Simulation summary

We ran r2SCAN0 on Y2MgSiO6 (space group P21/c) and found that its calculated band-gap energy is 8.6 eV.
When Mg31SnO32 (space group Pm-3m) is calculated with r²SCAN, the calculated density is 3.77 g/cm3, the decomposition energy (negative if stable) is 65 meV/atom and the cohesive energy is 5.17 eV/atom.
We ran r²SCAN on the (001) face of Hf2Ta4Rh7GeSb5Te (space group P1) (remark: may be polar) and found that its surface energy per unit area is 1.6 J/m^2.
When the (112) face of Zr2Ru4PbSn (space group P4/mmm) is calculated with r²SCAN, the workfunction is 4.1 eV.
We ran r²SCAN on Fe4Ni5Pt3 (space group Cmm2) and found that its shear modulus is 76 GPa and its tensile modulus is 204 GPa.
We ran r²SCAN on the (102) surface of CaCu2Si2 (space group I4/mmm) and found that its workfunction is 3.5 eV.
When ZrTaGa4 (space group C2/m) is calculated with r²SCAN, the net magnetization is 0.0 μB per atom.
When CsKIn2F6 (space group Cm) is calculated with r2SCAN+rVV10, the calculated band-gap energy is 3.2 eV.
When SrCu16Be7Ge7SiSe32 (space group P-42m) is calculated with HSE06, the mean atomic volume is 21 Å³/atom.
When Zr2AsN2 (space group P-3m1) (face: (0 0 1), rich: N) is calculated with r²SCAN, the (001) surface energy γ for the lowest-energy termination at the nitrogen-rich limit is 1.24 J/m^2 and the WF of the (001) termination with the lowest surface energy at the N-rich chemical potential limit is 5.18 eV.
We ran r²SCAN on a dilute Rh solute in C40 NbSi2 (space group P6222) and found that its heat of solution of rhodium on the niobium sublattice is -0.54 eV, its enthalpy of solution of Rh substituting for Nb at the solubility limit is 1.18 eV, its Rh_Nb defect relaxation volume ΔV_rel is -4.7 Å^3 and its Rh_Nb–vacancy binding energy is 0.79 eV.
We ran r²SCAN on La6Pd7Se3 (space group P4/mmm) and found that its calculated band-gap energy is 0.0 eV.
We ran r2SCAN+rVV10 on the (114) surface of Y3Si4 (space group Cmcm) and found that its workfunction is 3.6 eV.
When O at infinite dilution in Tb6Zr6N11 (space group Cm) is calculated with r²SCAN, the heat of solution of oxygen on the nitrogen sublattice is -5.90 eV, the enthalpy of solution of O substituting for N at the solubility limit is 0.90 eV and the O_N defect relaxation volume ΔV_rel is -0.4 Å^3.
When La8ScTi3Ru4O24 (space group P-1) is calculated with r²SCAN, the mean atomic volume is 12 Å³/atom.
When Zn2VN3 (space group Cmc21) is calculated with derived from HSE06, and from the study of doping limits (r2SCAN, against HSE06's band edges), the separation of the n-type and p-type Fermi-level pinning energies is 1.71 eV.
We ran r2SCAN+rVV10, with faces that a learned potential relaxed and DFT didn't on NaCa3MgRu2Si2 (space group P4/nmm) and found that its 5 nm particle formation energy from slabs optimized with a machine learning potential rather than DFT is -0.310 eV/atom.
When AgS3 (space group C2) is calculated with r2SCAN+rVV10, the calculated density is 3.96 g/cm3, the decomposition energy (negative if stable) is 105 meV/atom and the cohesive energy is 3.06 eV/atom.
When cubic tin dioxide (space group Pa-3) is calculated with r²SCAN, the net magnetization is 0.0 μB per atom.
We ran r2SCAN+rVV10 on the (123) face of Cs2MgCd2Te4 (space group Ibam) and found that its surface energy per unit area is 0.3 J/m^2.
When KZn7Pd7NbF48 (space group P1) is calculated with r2SCAN0, the heat of formation is -2.1 eV/atom.
We ran r²SCAN on niobium monocarbide (space group P63/mmc) and found that its heat of formation is -0.6 eV/atom. As measured, NbC (Fm-3m) has a formation enthalpy of -138 kJ/mol, or -0.715 eV/atom (298 K).
When Nb2S3 (space group P-6m2) is calculated with r²SCAN, the net magnetization is 0.0 μB per atom.
When magnesium thioaluminate (space group P-3m1) is calculated with HSE06+D3, the mean atomic volume is 20 Å³/atom. As measured, MgAl2S4 (Pnma) has a volume of 19.10 Å³/atom (diffraction).